DFT results

[r2SCAN+rVV10] GeBiSb₃Te₇ (space group No. 156), v_Sb⁰ (site 3 of 3), 36-site supercell, all Δμ = 0 relative to the elemental phases: energy of formation = 1.47 eV
[PBEsol] (112̄0) ZnSiAsSb surface (space group No. 160), 4.1 Å thick film: ionisation energy = 5.22 eV
[LDA] ordered InTe₀.₅Se₀.₅ (space group No. 160) (remark: without LO-TO splitting): highest phonon wavenumber at q = 0 (without LO–TO splitting) = 215 cm⁻¹
[PET-OMAD-S (machine-learned potential)] (010) GaAl₂P₃ surface (space group No. 44), 11.7 Å thick film: surface energy = 1.05 J/m2
[LDA] Cd₃S₂Se (space group No. 156), As_Se (site 2 of 2), with 25% arsenic (remark: doubtful): total magnetization of the cell = 0.205 Bohr magnetons, maximum atom-resolved spin moment = 0.088 Bohr magnetons
[r2SCAN+D3(BJ)] (010) C54 titanium disilicide surface, 10.2 Å thick film: average DOS within approximately ±0.2 eV of the Fermi level = 0.514 states/eV per atom
[PBEsol] Cu₂Au₇Zn₃ (space group No. 189) (remark: doubtful: it includes the strain energy of another functional's geometry): alloy formation enthalpy from the P6̄m2 parent compounds Cu₃Zn and Au₃Zn = 6.024 meV atom⁻¹
[WC] NaCuO2 (space group C2/m), (010) surface, 8.3 Å film: ionisation energy = 4.02 eV
[r²SCAN] YNbO₄ (yttrium niobate) (space group No. 13), (001) face, 5.3 Å thick film: ⟨dNN⟩ = 1.924 Å, z_max − z_min of the slab's atomic positions = 4.555 Å, shortest interatomic distance = 1.833 Å
[r²SCAN] (112̄0) AuCoAs₂ surface (space group No. 164), 5.8 Å thick film: average DOS within approximately ±0.2 eV of the Fermi level = 0.785 states/eV per atom
[PBE] MnSe (space group Fm-3m), (001) surface, 7.9 Å film (remark: not the ground state; doubtful: it includes the strain energy of another functional's geometry): surface energy = 0.16 J/m2
[PBE0@PBE] Ge₇S₂SeTe₄ (space group No. 8): calculated max. energy gap near EF = 1.309 eV, calculated gap between the highest occupied and lowest unoccupied levels = 1.309 eV
[PBEsol] TiWC₂ (space group No. 166): V/N = 10.0 Å³/atom
[LDA] SnPtS₂Se₂ (space group No. 6), two-dimensional crystal, N = 3 layers (remark: doubtful): ionisation energy = 5.29 eV
[RPBE+D3] ordered InSb₀.₂₅As₀.₇₅ (space group No. 121) (remark: doubtful: it includes the strain energy of another functional's geometry): alloy formation enthalpy from the I4̄m2 parent compounds InSb and InAs = 8.531 meV atom⁻¹
[PBE] (001) rock-salt sodium bromide surface (space group No. 225), 12.1 Å thick film: surface energy = 0.12 J/m2; vs experiment: surface energy = 0.178 J/m² ((001) face, extrapolated to 0 K, cleavage or contact angle)
[PBEsol] Hf2TiGeO8 (space group P2): εs = 16.4
[mBJ] ordered Sr₀.₅Ca₀.₅O (space group No. 166), As_O, substitution level 1/14: total magnetization of the cell = 1 Bohr magnetons, maximum atom-resolved spin moment = 0.418 Bohr magnetons
[r²SCAN] rock-salt yttrium nitride: V/N = 14.7 Å³/atom; vs experiment: volume = 14.50 Å³/atom (diffraction)
[PBE0@PBE] ZnSiN₂ (zinc silicon nitride) (space group No. 156), (112̄0) face, 7.7 Å thick film: calculated band gap = 3.19 eV
[vdW-DF] Mn₂RuGe (space group No. 216) (remark: doubtful: the average over energy may be far from the value at the Fermi level itself, and can even change the other way): spin polarization P close to the Fermi level = 79.42 %
[r2SCAN+rVV10] GeAsSe (space group No. 52), two-dimensional crystal, 1 ML: calculated band gap = 2.21 eV
[PET-OMat-S (machine-learned potential)] (112̄0) In₂GaAsSb₂ surface (space group No. 156), 4.4 Å thick film: surface energy = 0.33 J/m2
[LDA] (001) Ni₃Al₄ surface (space group No. 12), 18.6 Å thick film: average DOS within approximately ±0.2 eV of the Fermi level = 0.389 states/eV per atom